## ordered MgTe₀.₂Se₀.₈ in I4/mmm
r2SCAN meta-GGA results
formation energy: -1.34 eV per atom

## Ni₃Nb₇O₂₀ in Cm
r2SCAN meta-GGA results
formation energy: -2.55 eV per atom

## PaTaC₂ in Pnma
r2SCAN meta-GGA results
formation energy: -0.72 eV per atom

## CsCu₄P₂ in R3̄m
r2SCAN meta-GGA results
formation energy: -0.24 eV per atom

## Cs₂₃AlTh₁₂Se₃₆ in Cm
HSE06 hybrid DFT results
formation energy: -1.70 eV per atom

## Cs₂KNa₄SbTe₂ in I4/mmm
HSE06+D3 results
formation energy: -0.96 eV per atom

## Al₂Te₅ in C2/m
rev-vdW-DF2 results
formation energy: -0.32 eV per atom

## Sr₂MgOsSi₂ in P4/nmm
r2SCAN meta-GGA results
formation energy: -0.45 eV per atom

## Mn₉Rh₂Te₉ in P3̄
r2SCAN meta-GGA results
formation energy: -0.47 eV per atom

## Cu₂HfI₆ in C2/m
r2SCAN+D4 results
formation energy: -0.65 eV per atom

## KAl(CN₂)₂ in P4̄n2
r2SCAN meta-GGA results
formation energy: -0.59 eV per atom

## Na₂HfGeO₅ in Cmc2₁
r2SCAN+rVV10 results
formation energy: -2.60 eV per atom

## calcium fluosilicate (CaSiF₆) in P1̄
r2SCAN meta-GGA results
formation energy: -3.74 eV per atom
expt.: CaSiF6 (tetragonal): formation enthalpy -2824 kJ/mol (298.15 K)

## Ag7Nb8O24 in R3
r2SCAN meta-GGA results
formation energy: -2.11 eV per atom

## BaGeN₂ in Cmce
r2SCAN meta-GGA results
formation energy: -0.69 eV per atom

## HgHSF in P21/m
HSE06+D3 results
formation energy: -0.90 eV per atom

## ordered Ga₀.₅Al₀.₅Te in P6₃mc
optB86b-vdW results
formation energy: -0.35 eV per atom

## KNa4CuP2 in R-3m
r2SCAN meta-GGA results
formation energy: -0.45 eV per atom

## MgCdZn2Se4 in I-42m
HSEsol results
formation energy: -0.95 eV per atom

## Y2NF3 in I-42d
r2SCAN+rVV10 results
formation energy: -3.64 eV per atom

## MgGe₄Se₅ in R3̄m
r2SCAN+rVV10 results
formation energy: -0.40 eV per atom

## Pd6Ge2Te in P-62m
r2SCAN+rVV10 results
formation energy: -0.38 eV per atom

## Ba₆SrNi₂W₃O₁₈ in P3̄m1
r2SCAN meta-GGA results
formation energy: -2.73 eV per atom

## Ni₂Pd₂Pt₅ in I4/mmm
r2SCAN meta-GGA results
formation energy: -0.08 eV per atom

## CsTaO3 in P21/c
r2SCAN+rVV10 results
formation energy: -2.89 eV per atom

## strontium chromite (SrCrO₃) in P4/mmm
r2SCAN meta-GGA results
formation energy: -2.68 eV per atom

## Ta₇V₁₂WS₃₈ in P3
r2SCAN meta-GGA results
formation energy: -1.11 eV per atom

## LaFe3Pt2 in P6/mmm
r2SCAN meta-GGA results
formation energy: -0.41 eV per atom

## ScIn₂O₂ in R3̄m
r2SCAN meta-GGA results
formation energy: -2.16 eV per atom

## tin(IV) oxide (SnO₂) in Pbca
HSE06 hybrid DFT results
formation energy: -1.63 eV per atom
expt.: SnO2 (cassiterite, P42/mnm): formation enthalpy -580.74 kJ/mol, or -2.0063 eV/atom (298 K)

## indium(II) telluride (InTe) in R3m
r2SCAN meta-GGA results
formation energy: -0.48 eV per atom
expt.: InTe (I4/mcm): formation enthalpy -71.2 kJ/mol (298.15 K, direct synthesis in a calorimetric bomb)

## K₃LaF₆ in P2₁/c
r2SCAN meta-GGA results
formation energy: -3.52 eV per atom